CsBa2SnS4Cl (#14) was studied in PBEsol, where its lattice constant a equals 9.928 Å, its lattice constant b equals 8.781 Å, its lattice constant c equals 12.421 Å and its cell angle β equals 90.91 degrees.
Cs2SnP2Se6 (#14) was studied in PBE+D3, where its lattice constant a equals 10.182 Å, its lattice constant b equals 13.086 Å, its lattice constant c equals 10.770 Å and its cell angle β equals 94.35 degrees.
spinel ZnCr2Se4 was studied in r2SCAN, where its lattice constant a equals 10.539 Å. In experiments on ZnCr2Se4 (Fd-3m), a = 10.494 Å (spinel).
Tl3TaS4 (#217) was studied in vdW-DF3-opt2, where its lattice constant a equals 7.666 Å. When it is measured, a = 7.67 Å (diffraction).